Computed values

rhombohedral antimony (R-3m) was studied in SCAN (remark: doubtful), where its density of states within about 0.2 eV of the Fermi level equals 0.071 states/eV per atom.

SiGe (Pmma) (-3% biaxial strain in the (100) plane) was studied in PBEsol, where its lattice constant a equals 3.993 Å, its lattice constant b equals 3.805 Å, its lattice constant c equals 5.365 Å, its density equals 4.103 g/cm³, its mean distance to the nearest neighbour equals 2.351 Å and its shortest distance from Ge to its first shell of neighbours equals 2.353 Å.

ScGa2AlN4 (P-42m) was studied in PBEsol, where its lattice constant a equals 4.579 Å, its lattice constant c equals 4.516 Å, its density equals 4.689 g/cm³, its mean distance to the nearest neighbour equals 1.942 Å, its shortest distance from Ga to its first shell of neighbours equals 1.968 Å and its longest distance from Ga to its first shell of neighbours equals 1.968 Å.

rutile germania (P4_2/mnm) (-1% strain applied along the [100] axis) was studied in PBEsol+D3(BJ), where its calculated smallest direct gap equals 1.610 eV. In the lab, unstrained GeO2 (rutile, P42/mnm) shows a band gap of 4.68 eV (10 K, optical absorption).

LaScF6 (P2/m) (on the lattice of LaLuF6) was studied in PBE0, where its calculated smallest direct gap equals 7.850 eV.

NbSe2 (niobium diselenide) (R3m) (at a pressure of 8 GPa) was studied in PBE+D3(BJ), where its density of states within about 0.2 eV of the Fermi level equals 0.781 states/eV per atom and its mean Fermi velocity equals 2.832 10⁵ m/s.

InGaP2 (P3m1) (+1.6% biaxial strain in the (0001) plane, other dimensions held) was studied in PBE (remark: without LO-TO splitting), where its top optical phonon equals 328 cm⁻¹. When unstrained InGaP2 (alloy, F-43m) is measured, the highest zone-centre phonon is 372 cm⁻¹ (infrared transmission).

BaSb2 (Cmmm) was studied in PBE, where its density of states within about 0.2 eV of the Fermi level equals 0.541 states/eV per atom, its mean Fermi velocity equals 4.655 10⁵ m/s and its energy relative to the P21/m structure equals 80.01 meV/atom.

ScInAl2N4 (I-4) was studied in PBEsol, where its volume equals 12 Å³ per atom.

Within HSE06, Zn3Hg3S3TeSe2 (P31m) is found to have a calculated band gap of 1.2 eV.

Within PBE, a freestanding sheet of Al2Se2Te is found to have a mean distance to the nearest neighbour of 2.617 Å, a height between the outermost atoms of 6.217 Å, a lattice constant a of 3.786 Å and a mean distance from the Al site to its 6 nearest neighbours of 2.689 Å.

ZnGeN2 (zinc germanium nitride) (P3m1) (constrained to the ZnSiN2 lattice) was studied in HSE03, where its calculated band gap equals 0.7 eV. As measured, unstrained ZnGeN2 (Pna21) has a band gap of 3.4 eV (direct).

Within MACE-MPA-0 (machine-learned potential), Ti2RuFe (P4/mmm) (remark: without LO-TO splitting) is found to have a top optical phonon of 328 cm⁻¹.

Within LDA, ordered Cd0.8Zn0.2Se (Imm2) (remark: doubtful: it includes the strain energy of another functional's geometry) is found to have an energy of formation of -0.5 eV per atom.

TlGaSSe (P-6m2) (-2% uniaxial strain along [1-100]) was studied in PBE+D3(BJ), where its lattice constant a equals 3.835 Å, its lattice constant c equals 15.96 Å, its density equals 6.212 g/cm³, its mean distance to the nearest neighbour equals 2.527 Å, its shortest distance from Se to its first shell of neighbours equals 2.490 Å and its longest distance from Se to its first shell of neighbours equals 2.506 Å.

Within r2SCAN, ordered Sc0.5Al0.5N (Cm) (+3% strain applied along the [001] axis) is found to have an energy relative to the unstrained cell of 2.217 meV/atom and a uniaxial stress, positive in tension of 2.379 GPa.